Simulation summary

Formula	Space group	Case	experimental value	Method	Remark	Result
CaNi2As2	I4/mmm	-	a = 4.053, c = 9.9 Å	PBE	-	length of lattice vector a 4.101 Å; c-axis lattice parameter 10.00 Å
In2GeSiO7	Cm, No. 8	-	-	LDA	-	electron effective mass 0.30 m_e
ordered Hg0.25Zn0.75S	P-4m2, No. 115	under +1.2% of biaxial strain in the (001) plane (on the ordered crystal's own axes)	-	PBEsol	-	calculated largest gap near EF 1.105 eV; calculated HOMO-LUMO gap 1.105 eV
MnP-type PtSi	-	(100) surface, 5.6 Å film	PtSi (Pnma): work function 4.97 eV	LDA	-	workfunction 5.31 eV
ordered Sc0.5Al0.5N	P4/mmm, No. 123	(110) surface, 12.8 Å film	-	WC	doubtful: it includes the strain energy of another functional's geometry	surface energy per unit area 1.08 J m⁻²
CdGeBr6	R3, No. 146	sheet, 1 layer	-	PBE+D3(BJ)	-	cleavage energy Ecl 0.20 J m⁻²
ZrPtSi2	Pmn2_1, No. 31	-	-	LDA	-	mean density of states in a window of roughly ±0.2 eV centred on EF 0.268 states/eV per atom
ordered AgTa0.5Nb0.5O3	R3, No. 146	-	-	PBEsol	-	atomic volume 12.0 Å^3/atom
TiSi2	-	(001) film, about 11 Å thick	-	PBE	-	workfunction 3.46 eV
EuSrO2	P4/mmm, No. 123	(110) surface, 7.7 Å film	-	r2SCAN	doubtful	workfunction 2.14 eV
B2CSe	R3m	sheet, 3 layers	-	rev-vdW-DF2	doubtful: the gap is so narrow that the bands may be inverted	harmonic mean of the directional hole effective masses 0.255 m_e
Y2Sc3N5	I4/mmm, No. 139	(110) surface, 4.7 Å film	-	PBEsol	-	mean nearest-neighbour (NN) spacing 2.165 Å; film thickness (nucleus to nucleus) 2.378 Å; minimum interatomic distance 2.079 Å